Calculated properties

WO2 (space group R3m) by r2SCAN+D3(BJ) → shear modulus (Hill average) 68.18 GPa, Young's modulus (Hill average) 171.4 GPa, elastic constant C11 565.2 GPa, elastic constant C12 190.8 GPa, elastic constant C13 13.45 GPa
ordered Cd0.2Hg0.8S0.6Te0.4 (space group Imm2) by mBEEF → energy of formation -0.26 eV/atom
C28H20N2O4 (space group C2/c), at 1.5 GPa by HSE06+D3(BJ) → volume 8.7 Å³/atom; vs experiment: C28H20N2O4 (C2/c) at ambient pressure: volume 9.51 Å³/atom (123 K, diffraction)
TiO2 (space group Pnma) by DFT-PBEsol → lattice constant a 5.889 Å, lattice constant b 3.719 Å, lattice constant c 9.021 Å, density 2.685 g/cm³, mean distance to the nearest neighbour 1.824 Å; vs experiment: TiO2 (rutile, P42/mnm): density 4.2 g/cm³ (293 K)
Hg3Be2S5 (space group R3m), -3% uniaxial strain along [0001] by TASK → calculated smallest direct gap 1.190 eV
Hf2TiPd2Ni2P4 (space group Pm), at 8 GPa by DFT-PBEsol → density of states within about 0.4 eV of the Fermi level 0.315 states/eV per atom
Co2B (space group I4/mcm), -0.5% uniaxial strain parallel to [110] by optB86b-vdW → net moment 0.57 μB/atom; vs experiment: Co2B (I4/mcm): net moment 0.54 μB/atom (at a low temperature, by magnetometry, on a single crystal)
PbCdSTe (space group R3m) by DFT-PBEsol → energy of formation -0.31 eV/atom
NaAgGa2Se4 (space group I-42m) by DFT-r2SCAN → mean electron mass 0.15 m_e
tetragonal LaVO4 (space group I41/amd), +2% uniaxial strain along [100], other dimensions held by DFT-HSE06 → calculated smallest direct gap 4.572 eV
Ba2HfOS3 (space group Immm) by DFT-r2SCAN → hole mass (harmonic mean over directions) 0.663 m_e
ordered PbSn0.5Si0.5Sb2 (space group I-4) by optB88-vdW → volume 29.9 Å³/atom
RbPrSe2 (space group R-3m), at 0.5 GPa by mBEEF → calculated band gap 0.00 eV
NaClF (space group I4/mmm), under biaxial strain of +1.6% in the (110) plane by SCAN0 → calculated band gap 4.56 eV
Ti2SnSe6 (space group P-31m), at 0.5 GPa by r2SCAN+D3(BJ) → density of states within about 0.2 eV of the Fermi level 0.213 states/eV per atom
SrLaGa8 (space group C2/m), under biaxial strain of +0.5% in the (001) plane by DFT-r2SCAN → lattice constant a 11.34 Å, lattice constant b 4.487 Å, lattice constant c 8.890 Å, density 6.270 g/cm³, mean distance to the nearest neighbour 2.715 Å, shortest distance from Ga to its first shell of neighbours 2.498 Å